Calculated properties

Formula, Symmetry, Case, Method, Remark, Result, experimental value
corundum (Al₂O₃), -, -, rev-vdW-DF2, -, mean atomic volume 8.7 Å^3/atom, volume 8.47 Å³/atom (diffraction)
"In-Ga-Zn oxide (amorphous, 2:2:1 metal atomic ratio)", -, "O atom (bonded to 1 In and 2 Ga; 3.35 Å from the defect) at interstitial H (charge +1; as a hydroxyl; nearest metals Ga at 2.3 Å, Zn at 2.6 Å, Ga at 2.9 Å, In at 3.1 Å and Ga at 3.2 Å)", HSE06 on r²SCAN geometries, such values missed their lab check; a learned potential made the glass; includes a lasting rearrangement of the glass, ¹⁷O quadrupole coupling constant (C_Q) 6.16 MHz, -
clean (110) surface of tungsten, -, "(cyclopentadienyl)tris(dimethylamido)hafnium adsorbed on a full inhibitor layer of butylamine (bound by BuNH2 → C4H10N* + ½ H2; 6.1 per nm²), less one molecule per cell,, 1.48 nm² cell, gas at 10 Pa", transition-state theory on optB88-vdW//r²SCAN+rVV10, not checked against measurements; with estimated vibrations, "base-10 logarithm of the equilibrium fractional coverage of the intact adsorbate at 250 °C, without reactions -6.9", -
underdense amorphous InGaZnO₄ of density 5.24 g/cm³, -, "O atom (bonded to 1 In and 2 Ga at 1.80 to 2.13 Å), defect-free, quenched sample 1", r2SCAN, such values missed their lab check; a learned potential made the glass, ¹⁷O quadrupole coupling constant (C_Q) 4.62 MHz; quadrupole asymmetry parameter η 0.66, -
adsorbed P2 on Al-terminated RuAl(100), -, -, rev-vdW-DF2, -, "shortest interfacial P–Al bond, adsorbate P to surface Al 2.34 Å; shortest interfacial P–Ru bond, adsorbate P to surface Ru 2.85 Å; P–P bond length in the adsorbate 2.23 Å", -
the reaction CH3CH(C)CH3* → CH3C(C)CH3* + H* on Al/Co-terminated CoAl(110), -, -, RPBE//rev-vdW-DF2, not checked against measurements, reaction energy for separately adsorbed reactants and products -0.08 eV, -
beta-Ga₂O₃, -, "Cu-for-Ga substitution (CuGa), charge -1, spin 1/2, on the Ga site with 6 O at a mean 2.00 Å, about C1 symmetry, nucleus: O with 3 Ga at 1.85 to 2.07 Å and 1 Cu at 1.99 Å, 1.99 Å from the atom with the most spin", HSE06, -, ¹⁷O principal hyperfine coupling constant (smallest in magnitude) -30.7 MHz; principal component of A(¹⁷O) with the second-largest magnitude -30.7 MHz; principal component of A(¹⁷O) with the largest absolute value -65.6 MHz; core spin-polarisation contribution to A_iso(¹⁷O) 8.82 MHz, -
a free-standing (111) film of 3 cation layers cut from cubic (Fm-3m) HfO2, -, "bare, held to its symmetry", r²SCAN on r²SCAN+rVV10 geometries, not checked against measurements, parent bulk phase energy with the monoclinic (P21/c) bulk set to zero 233.2 meV per cation, -
second transition state in the aqueous oxidation of the Si-H bond of SiH(GeH3)2-H (a cluster model of SiGe) by HO2⁻, -, "3 further explicit waters, etchant at 1 mol/L, multistep oxidation; at this point: H-O forms, Si-H breaks, O-O breaks and H transfer", ωB97M-V/SMD//B3LYP-D4, -, WBI of the Si–H bond to the leaving group 0.53; intrinsic atomic orbital (IAO) charge on the Si center 0.64 e; q_IAO(leaving H) -0.16 e, -
tetragonal WBe₁₂, No. 139, r2SCAN structure, r2SCAN, -, G/A (ballistic) across (001) 0.397 ×10¹⁵ S/m²; G/A (ballistic) across (100) 0.275 ×10¹⁵ S/m²; G/A (ballistic) across (110) 0.289 ×10¹⁵ S/m²; G/A (ballistic) across (101) 0.370 ×10¹⁵ S/m²; G/A (ballistic) across (111) 0.354 ×10¹⁵ S/m², -
"OH/NH-covered β-Si₃N₄(0001), with 6.0 OH nm⁻² and 6.0 NH nm⁻²", -, "tricarbonyl(trimethylenemethane)ruthenium adsorbed on a full inhibitor layer of (dimethylamino)trimethylsilane (bound by SiMe3(NMe2) + H* → SiC3H9* + C2H7N; 2.0 per nm²), 1.50 nm² cell", optB88-vdW//r²SCAN+rVV10, not checked against measurements; the slab has a lower form, molecular ΔE_ads (negative for binding) -0.56 eV, -
Na_i in amorphous GeO₂, -, "charge +1, mean over cells", HSE06 on r²SCAN geometries, not checked against measurements; a learned potential made the glass, overall barrier to travel 10 Å from the most stable position 0.43 eV, -
clean C54-TiSi₂(001), -, "reaction [C5H4N]* + Ru(tmm)(CO)3 → [C5H4N]Ru(tmm)(CO)2* + CO (Ru(tmm)(CO)3 = tricarbonyl(trimethylenemethane)ruthenium) at a full inhibitor layer of pyridine (bound by pyridine → C5H4N* + H*; 3.8 per nm²), less one molecule per cell,, 1.57 nm² cell, gas at 10 Pa", transition-state theory on rev-vdW-DF2//r²SCAN+rVV10, "not checked against measurements; a structure isn't fully relaxed; an upper limit; from a constrained structure, not a true saddle; the slab has a lower form; the true top may be higher; with estimated vibrations", base-10 logarithm of the unimolecular rate constant from the adsorbed state in s⁻¹ at 250 °C -12.4, -
polar orthorhombic (Pca21) HfO2 with Ca on 3.12% of the cation sites and compensating vacancies on 1.56% of the O sites, -, "(001) film at +1% biaxial strain, one quasi-random Hf31CaO63 cell, uniform polarization reversal with oxygen crossing the cation planes, through Pbcm", HSE06 on r²SCAN+rVV10 geometries, -, calculated band-gap energy (at the transition state) 4.79 eV, -
isolated neutral F–Ru atom pair, -, "lowest electronic state found, classical scattering by the repulsive part of the potential, by centre-of-mass energy", scalar-relativistic LDA, not checked against measurements, σ_m at 100 eV 2.66 Å²; σ_m at 300 eV 1.63 Å²; σ_m at 1000 eV 0.857 Å²; σ_m at 3000 eV 0.397 Å², -
amorphous In-Ga-Zn oxide (In:Ga:Zn = 4:2:3), -, "Zn atom (bonded to 4 O; 3.99 Å from the defect) at interstitial H (charge +1; as a hydroxyl; nearest metals Zn at 2.2 Å, Zn at 2.6 Å, In at 2.6 Å, In at 2.7 Å and In at 2.8 Å)", r2SCAN, "not checked against measurements; a learned potential made the glass; without the cell's charged background, about 0.2 eV higher per unit of positive charge; with the core hole its sign may differ", "initial-state ΔBE(Zn 1s) vs. the Zn mean in the defect-free film -0.10 eV; initial-state contribution to the Zn 1s binding energy shift, referenced to the same atom with no defect present 0.09 eV", -
"AlN (wurtzite), Sc content 50% of all cation sites, Sc in alternate (0001) layers only", -, "stress-free, Al24Sc24N48 cell, single domain", r²SCAN+rVV10, -, C33 at fixed internal atomic coordinates 321 GPa, -
reaction Al(MeCp)(CH3)* → Al(MeCp)* + CH3* on Al/Sc-terminated Al3Sc(111), -, -, RPBE//rev-vdW-DF2, -, "forward barrier E_a,fwd, referenced to the adsorbed reactant 0.55 eV", -
isolated neutral Fe–Tl atom pair, -, "lowest electronic state found, relative to the separate atoms", scalar-relativistic MP2, "not checked against measurements; lacks spin-orbit coupling, which matters here", pair interaction energy at an interatomic distance of 1 Å 182.5 eV; pair interaction energy at an interatomic distance of 1.1 Å 118.6 eV; pair interaction energy at an interatomic distance of 1.2 Å 78.50 eV; pair interaction energy at an interatomic distance of 1.3 Å 52.72 eV; pair interaction energy at an interatomic distance of 2 Å 2.152 eV; pair interaction energy at an interatomic distance of 2.2 Å 0.649 eV, -
RhAl, Pm-3m, "N trapped at a vacancy of Rh, N next to 4 Al and 1 Rh, including the vacancy's formation, N taken from N2 gas, removed Rh referred to the pure element", r2SCAN, not checked against measurements, energy of solution ΔE_sol (ZPE not included) 2.53 eV; zero-point-corrected energy of solution ΔE_sol 2.55 eV, -
non-crystalline Ga-Zn oxide of metal composition Ga:Zn = 1:2, -, "Zn atom (bonded to 4 O; 3.72 Å from the defect) at an O vacancy (charge 0; the missing O was bonded to 2 Ga and 1 Zn; nearest metals Ga at 1.6 Å, Ga at 1.6 Å, Zn at 2.9 Å, Zn at 3.4 Å and Zn at 3.4 Å)", r2SCAN, not checked against measurements; a learned potential made the glass; includes a lasting rearrangement of the glass; with the core hole its sign may differ, "initial-state ΔBE(Zn 1s) vs. the Zn mean in the defect-free film 0.27 eV; initial-state contribution to the Zn 1s binding energy shift, referenced to the same atom with no defect present -0.10 eV", -
gas-phase reaction TeH(OH) → TeH + OH, -, -, a collision-limit estimate on PBE0-D3(BJ), not checked against measurements; spin-orbit coupling is treated only roughly, log₁₀ of the upper-bound high-pressure-limit rate coefficient in s⁻¹ at 200 °C -10.3; log₁₀ of the upper-bound high-pressure-limit rate coefficient in s⁻¹ at 300 °C -5.6; log₁₀ of the upper-bound high-pressure-limit rate coefficient in s⁻¹ at 400 °C -2.4, -
bare Cu(111), -, "reaction HfCp(OMe)3 → Hf(C5H5)(OMe)2* + OMe* (HfCp(OMe)3 = (cyclopentadienyl)trimethoxohafnium), 0.88 nm² cell", r²SCAN+rVV10, not checked against measurements, "reaction energy with the products still adsorbed and the surface annealed, referenced to the separated reactants -1.08 eV", -
non-crystalline In-Ga oxide of metal composition In:Ga = 1:5, -, "Ga atom (with a share of the trapped electrons; neighbours O at 1.88, 1.97 and 2.02 Å; H at 1.71 Å; nearest metal In at 2.59 Å; 1.71 Å from the defect) at an O vacancy holding one H (charge -1; as H on metal; the missing O was bonded to 3 Ga; nearest metals Ga at 1.8 Å, Ga at 1.9 Å, Ga at 2.2 Å, Ga at 3.3 Å and Ga at 3.9 Å)", LAK on r²SCAN geometries, "such values missed their lab check; a learned potential made the glass; metals trap two of the electrons, and in HSE06 such forms are almost never as stable as charge +1", ⁷¹Ga quadrupole coupling C_Q (eQV_zz/h) 16.1 MHz; quadrupole asymmetry parameter η 0.74, -